First-principles data

## triclinic ordered Hf₀.₅Ti₂.₅N₂ (No. 2), point defect O_N (next to 1 Hf and 5 Ti), substitution level 1/12
DFT (PBEsol) results
density of states N(E) averaged over approximately EF ± 0.4 eV: 0.552 states/eV per atom

## HfTeSe₄, point defect S_Se (next to 2 Hf and 1 Te) in a sheet, substitution level 1/24
DFT (r2SCAN) results
a-axis length: 3.847 Å
lattice parameter b: 6.814 Å
distance between the outermost atomic planes: 3.199 Å
doped-site bond distance d_avg, averaged over the 3 nearest neighbours: 2.605 Å
per-atom area change ΔA/A0: -0.274 %

## orthorhombic Ag₂GeTe₃ (No. 36)
PET-OMat-S (machine-learned potential) results
minimum optical phonon frequency ω_min at the Γ point (imaginary modes negative): 18.26 cm-1

## hexagonal PdSrP (No. 194)
DFT (r2SCAN) results
a-axis length: 4.134 Å
lattice parameter c: 8.936 Å
density ρ: 5.652 g/cm^3
⟨dNN⟩: 2.681 Å
smallest interatomic separation: 2.387 Å

## monoclinic Sn₈IrCoRu₂Ca₄ (No. 8)
hybrid DFT (HSE06) results
density of states N(E) averaged over approximately EF ± 0.4 eV: 0.384 states/eV per atom

## monoclinic Mo₄TaSi₃ (No. 15), point defect Va_Si⁰ (next to 8 Mo and 2 Si), supercell size: 32 atoms
optB88-vdW results
density of states N(E) averaged over approximately EF ± 0.4 eV: 0.642 states/eV per atom

## orthorhombic ordered Cu₅Hg₂Al₀.₅Ga₀.₅ (No. 65)
DFT (r2SCAN) results
E_f: 0.04 eV per atom

## orthorhombic ZnSrO₂ (No. 33)
optPBE-vdW results
calculated VBM–CBM gap: 2.21 eV
experimental value: ZnSrO2 (Pnma): band gap = 3.95 eV (nanostructure, optical absorption edge)

## SrPbBaBN3 (I4/mmm)
DFT (PBEsol) results
median optical transition energy: 3.351 eV

## orthorhombic ordered Hg₀.₈₇₅Zn₀.₁₂₅Te (No. 38), point defect Al_Hg (site 2 of 4), substitution level 1/14
hybrid DFT (HSE06) results
calculated HOMO-LUMO energy gap ΔEHL: 0.000 eV

## tetragonal CaSr₂BaSb₂O (No. 107)
hybrid DFT (HSE06) results
calculated VBM–CBM gap: 1.51 eV

## rhombohedral PtBa₂Si (No. 160), (112̄0)-oriented surface, thickness t = 4.3 Å
DFT (PBEsol) results
work function φ: 2.54 eV

## CoAu2In2 (P3m1)
DFT (r2SCAN) results
remark: doubtful
total magnetic moment per cell: 9.264 μ_B

## monoclinic Co₇PtSi₃Ge (No. 6), point defect Va_Si⁰ (site 2 of 3), 24-atom supercell, elemental reference states
DFT (PBEsol) results
defect formation energy: 3.49 eV

## ZrTi2AgN (P4/mmm), Hf substituting for Zr, 25% Hf
PBEsol+DMFT results
largest persistent d-electron local moment in the paramagnet: 0.289 μ_B
maximum equal-time d-shell moment: 1.616 μ_B

## MnBiS2Cl (Pnma)
TASK results
remark: not the ground state
maximum atom-resolved spin moment: 4.595 μ_B

## orthorhombic In₃Sc₄Mg (No. 51), point defect Ta_Sc (site 2 of 2), substitution level 1/16
WC results
remark: doubtful: it includes the strain energy of another functional's geometry
energy of substitution: 1.75 eV

## tetragonal Li₂RbF₃ (No. 139), (100)-oriented surface, thickness t = 9.6 Å
WC results
EA: 0.99 eV

## rhombohedral Y₃La₂ (No. 166), (112̄0)-oriented surface, thickness t = 3.6 Å
HSE12 results
remark: doubtful: the cells may differ in a second way, such as a distortion that only some of them made, so their differences needn't come from the stated change
density of states N(E) averaged over approximately EF ± 0.2 eV: 1.886 states/eV per atom

## tetragonal NiRu₃Y₄ (No. 139), (100)-oriented surface, thickness t = 11.9 Å
HISS results
density of states N(E) averaged over approximately EF ± 0.2 eV: 0.441 states/eV per atom

## tetragonal TiRb₂Cl₄Br₂ (No. 139), (100)-oriented surface, thickness t = 7.1 Å
hybrid DFT (HSE06) results
VBM depth below vacuum: 7.59 eV

## Cr3C2 (R-3c), (0001) surface, 9.1 Å film
DFT (r2SCAN) results
calculated VBM–CBM gap: 0.00 eV
experimental value: bulk Cr3C2 (Pnma): band gap = 0 eV (metallic, no gap)

## 15R-ZnS
DFT (LDA) results
calculated VBM–CBM gap: 1.89 eV
experimental value: ZnS (zincblende, F-43m): band gap = 3.66 eV (300 K, direct)

## ordered Hf₀.₆Ti₀.₄S₀.₈Se₁.₂, point defect Hf_Ti⁰ (next to 4 S and 2 Se) in a sheet, 30-atom supercell, elemental reference states
DFT (PBEsol) results
defect formation energy: -0.71 eV

## trigonal V₃Nb₂HfN₆ (No. 156), point defect Zr_Nb (site 2 of 2), substitution level 1/8
r²SCAN+rVV10 results
density of states N(E) averaged over approximately EF ± 0.4 eV: 0.366 states/eV per atom

## monoclinic Mo₄V (No. 12), (001)-oriented surface, thickness t = 10.7 Å
DFT (r2SCAN) results
⟨dNN⟩: 2.564 Å
film thickness measured between the outermost atomic centers: 9.616 Å
smallest interatomic separation: 2.436 Å

## trigonal ordered Hf₀.₅Zr₁.₅N (No. 164), point defect Va_N⁰ (next to 2 Hf and 4 Zr), 36-atom supercell, elemental reference states
DFT (r2SCAN) results
defect formation energy: 4.12 eV

## cubic AgV₄Te₈ (No. 216)
MACE-MPA-0 (machine-learned potential) results
incompressibility: 43 GPa

## Fr2Na3I5 (C2/m)
PET-MAD-S 1.6 (machine-learned potential) results
incompressibility: 13 GPa

## ScAgP2O7 (C2), neutral P vacancy, 33-atom cell
DFT (PBEsol) results
mean radial shift ⟨Δr⟩ of the defect's first neighbours (negative if inward): -0.123 Å
largest host-atom relaxation distance: 1.317 Å

## monoclinic MoTa (No. 12), (100)-oriented surface, thickness t = 4.0 Å
DFT (PBEsol) results
surface energy per unit area: 3.21 J m⁻²

## rhombohedral NbTa₆ (No. 148), point defect Nb_Ta⁰, 35-atom cell, Ta-rich growth conditions
r²SCAN+SOC results
remark: doubtful: it includes the strain energy of another functional's geometry
defect formation energy: -0.05 eV